Within PBEsol, AlGa2AgLa (#119) is found to have a lattice constant a of 4.251 Å, a lattice constant c of 11.00 Å, a density of 6.903 g/cm³ and a mean distance to the nearest neighbour of 2.681 Å. Al3Ag4 (#71) was studied in LDA, where its calculated band gap equals 0.00 eV. Sr2Mn2OTe2F2 (I4/mmm) (-1.5% uniaxial strain along [110], other dimensions held) was studied in PBEsol, where its calculated band gap equals 0.00 eV. MoMg3P4 (#31) (uniaxial strain ∥ [100]: -0.5%) was studied in r2SCAN, where its energy relative to the unstrained cell equals 0.084 meV/atom and its uniaxial stress, positive in tension equals -0.228 GPa. In4ZnMgO8 (#216) was studied in PET-OMAD-S (machine-learned potential), where its longitudinal speed of sound in a polycrystal equals 5.722 km/s, its transverse speed of sound in a polycrystal equals 2.801 km/s and its elastic Debye temperature equals 400.7 K. Within r²SCAN+D3(BJ), yavapaiite-type SrGeP2O8 (#12) (remark: without LO-TO splitting) is found to have a highest zone-center phonon of 1213 cm-1. Sb2Sc2SeS3Te2 (#8) was studied in LDA (remark: doubtful: it includes the strain energy of another functional's geometry), where its energy of mixing from SbScSe2Te and SbScS2Te in the Cm structure equals 15.92 meV/atom. Within r2SCAN, Ba2PdO4 (Cmmm) is found to have a hole mass (harmonic mean over directions) of 1.183 m_e. Ti4IrAu (P4/mmm) was studied in r²SCAN+SOC, where its volume equals 16.1 Å³/atom. scheelite-type VYO4 was studied in TM, where its volume equals 11.8 Å³/atom. In experiments on VYO4 (I41/amd), the volume is 13.28 Å³/atom (diffraction). Within r²SCAN+SOC, Zn4SSe2Te (#12) (remark: doubtful: it includes the strain energy of another functional's geometry) is found to have a formation energy of -0.48 eV/atom. Within PET-OMAD-S+D3(BJ) (machine-learned potential), RuIn3 (P42/mnm) (+2% biaxial strain in the (110) plane) (remark: without LO-TO splitting) is found to have a highest zone-center phonon of 267 cm-1.